Computed values

NbRuBa2O6 (P4/mmm), +3% biaxial strain in (001), no Poisson relaxation
functional: PBE
mean distance to the closest neighbouring atom: 2.210 Å
shortest center-to-vertex distance in the O coordination polyhedron: 1.961 Å
distance from O to its farthest first-shell neighbor: 2.112 Å

zinc-blende MgS
functional: PBEsol
static ε_r: 6.7
expt.: MgS (rock salt, Fm-3m): static permittivity 11

SnSe (F-43m)
functional: PBE
relative energy (rocksalt phase = 0): 234.9 meV/atom

Si3Ge5 (P-43m), +0.5% biaxial strain in the (001) plane
functional: PBE0@PBE
calculated E_g^dir: 1.616 eV

Mg2CaSb2 (P-3m1), under uniaxial strain of +2.4% in the [1-100] direction
functional: PBE
remark: doubtful
static ε_r: 18.0

SnSiO4 (C2)
functional: r²SCAN
calculated band gap: 3.00 eV

LaScO3 (P3m1)
functional: PBE
calculated band gap: 3.59 eV
expt.: LaScO3 (Pnma): band gap 6.0 eV (onset of optical conductivity)

ZrTiMg2O6 (R3)
functional: rigid-ion Morse (force field)
B_0: 155 GPa

Al2In3N2Sb3 (Imm2)
functional: PET-OMAD-S (machine-learned potential)
remark: without LO-TO splitting
highest-frequency Γ mode without LO–TO splitting: 469 cm^-1

InAuLi4Ge2 (R-3m)
functional: PET-OMat-S (machine-learned potential)
remark: without LO-TO splitting
highest-frequency Γ mode without LO–TO splitting: 347 cm^-1

WTaC2 (P4/mmm)
functional: PBE
volume per atom: 10.8 Å³ per atom

Ti2ScKO6 (P4/mmm)
functional: MACE-MPA-0+D3(BJ) (machine-learned potential)
B_0: 188 GPa

RuSrBaO4 (I4mm), -1% biaxial strain parallel to (001)
functional: PBE
volume per atom: 14.8 Å³ per atom

Zr2TiHfO8 (C222)
functional: PBE
electron effective mass: 0.92 m₀

ScLaCrGa6 (F-43m)
functional: r²SCAN
remark: doubtful: it includes the strain energy of another functional's geometry
enthalpy of formation: -0.45 eV per atom

FeO (Fm-3m), started as I4/mmm
functional: r²SCAN
remark: doubtful: it includes the strain energy of another functional's geometry
enthalpy of formation: -1.26 eV per atom
expt.: formation enthalpy -272 kJ/mol (wüstite, 298.15 K, actual composition about Fe0.95O)

Fe2BaPSb (I4mm), lattice fixed to that of BaFe2PAs
functional: PBE
DOS near E_F (about ±0.2 eV): 0.639 states/eV per atom

TaLaBa2O6 (Pmm2)
functional: HSE06
calculated E_g^dir: 4.788 eV

rock-salt TiC
functional: PBEsol
enthalpy of formation: -0.93 eV per atom
expt.: formation enthalpy -184.5 kJ/mol (298 K)

Zn3Mg2O5 (I-4m2), at a pressure of 12 GPa
functional: PBE
length of lattice vector a: 3.207 Å
lattice parameter c: 21.97 Å
volumetric mass density: 4.773 g/cm^3
mean distance to the closest neighbouring atom: 1.939 Å

MnO2 (P42nm), +1% biaxial strain parallel to (001)
functional: PBE
lattice strain perpendicular to the (001) planes: -0.733 %

InScN2 (P4/mmm)
functional: WC
remark: doubtful
directional harmonic mean hole mass ⟨1/m_h*⟩⁻¹: 0.505 m₀

Ti2Hf3N5 (R-3m), -1.6% biaxial strain parallel to (0001)
functional: PBE
DOS near E_F (about ±0.2 eV): 0.394 states/eV per atom
energy difference ΔE with respect to the unstrained lattice: 8.655 meV/atom
mean in-plane stress σ_∥ (positive = tensile): -7.959 GPa

Sc4InN5 (C2/m)
functional: PBE
calculated band gap: 0.73 eV

Hg5S4Se (R3m)
functional: r2SCAN0
calculated band gap: 0.82 eV

SiGe (Ama2)
functional: PBE
remark: without LO-TO splitting
highest-frequency Γ mode without LO–TO splitting: 456 cm^-1
expt.: Si0.5Ge0.5 (diamond-type random alloy, Fd-3m): highest zone-centre phonon 490 cm⁻¹ (film, 300 K, Raman scattering)

Cu3Ni2 (C2/m)
functional: PET-OMAD-S (machine-learned potential)
volume per atom: 10.9 Å³ per atom

2H-GaAgO2 (P63/mmc)
functional: PBE+D3(BJ)
volume per atom: 12.3 Å³ per atom
expt.: GaAgO2 (Pna21): volume 13.59 Å³/atom (293 K, diffraction)

BeAuSb (P63mc)
functional: PET-MAD-S 1.6 (machine-learned potential)
Hill shear modulus: 15.24 GPa
VRH Young's modulus: 42.64 GPa
single-crystal elastic constant C11: 109.2 GPa
single-crystal elastic constant C12: 93.13 GPa
single-crystal elastic constant C13: 44.00 GPa
single-crystal elastic constant C33: 82.51 GPa

In2ScBN4 (P3m1)
functional: PBE
directional harmonic mean hole mass ⟨1/m_h*⟩⁻¹: 0.424 m₀

Ru3ZrN4 (C2/m)
functional: PET-MAD-S 1.6 (machine-learned potential)
B_0: 290 GPa

Al6P5As (P3m1)
functional: MACE-MPA-0 (machine-learned potential)
volume per atom: 21.1 Å³ per atom